Simulation summary

Q: What does GGA-PBEsol give for a substitutional Ni impurity at the Al site (site 1 of 2) in AlGaP$_{2}$ in Cm, no. 8 (doped with 12.5% nickel)?
A: The lattice parameter a is 12.70 Å, the lattice constant b is 3.841 Å, the lattice constant c is 6.647 Å, the average nearest-neighbor distance at the 4-coordinate dopant site is 2.211 Å and the change in cell volume per atom is -1.552 %.

Q: What does GGA-PBEsol give for AlBN$_{2}$ in P3m1, no. 156 (-1% biaxial strain in the (0001) plane)?
A: The lattice parameter a is 2.823 Å and the lattice constant c is 4.686 Å.

Task: estimate the GGA-PBEsol result for a substitutional Re impurity at the Ta site in NbTaLi$_{2}$O$_{6}$ in R3, no. 146 (substitution level 1/4).
Answer: lattice parameter a 5.133 Å, lattice constant c 13.75 Å, average nearest-neighbor distance at the 6-coordinate dopant site 1.954 Å and change in cell volume per atom -0.462 %

Q: What does GGA-PBE give for a substitutional vanadium impurity at the Ti site in TiZrS$_{4}$ in Pmmn, no. 59 (substitution level 1/4)?
A: The lattice parameter a is 3.557 Å, the lattice constant b is 4.954 Å, the lattice constant c is 17.31 Å, the average nearest-neighbor distance at the 6-coordinate dopant site is 2.423 Å and the change in cell volume per atom is -0.349 %.

Task: estimate the GGA-PBEsol result for a substitutional N impurity at the P site (next to 4 Ga) in Ga$_{2}$InP$_{2}$As in P3m1, no. 156 (substitution level 1/8).
Answer: lattice parameter a 3.947 Å, lattice constant c 9.684 Å, average nearest-neighbor distance at the 4-coordinate dopant site 2.091 Å and change in cell volume per atom -3.954 %

Q: What does LDA give for B substituting for Si in Hf3TiSi2C6 in P31m (1 in 6)?
A: The lattice parameter a is 6.204 Å, the lattice constant c is 4.585 Å, the average nearest-neighbor distance at the 4-coordinate dopant site is 2.033 Å and the change in cell volume per atom is 0.174 %.

Q: What does r²SCAN give for Rh2O3(II)-type In$_{2}$O$_{3}$?
A: The lattice parameter a is 7.975 Å, the lattice constant b is 5.516 Å, the lattice constant c is 5.611 Å, the D$_{calc}$ is 7.471 g/cc, the nearest-neighbor distance averaged over all atoms is 2.142 Å and the average distance from In to its 6 nearest neighbors is 2.197 Å.
Experimentally, it has a = 7.929, b = 5.482, c = 5.59 Å (powder, on the paper's own axes). Experimentally, In2O3 (bcc, Ia-3) has a density of 7.18 g/cm³.

Task: estimate the GGA-PBEsol result for ZrHfSi$_{2}$O$_{8}$ in I-4m2, no. 119.
Answer: lattice parameter a 6.589 Å and lattice constant c 5.973 Å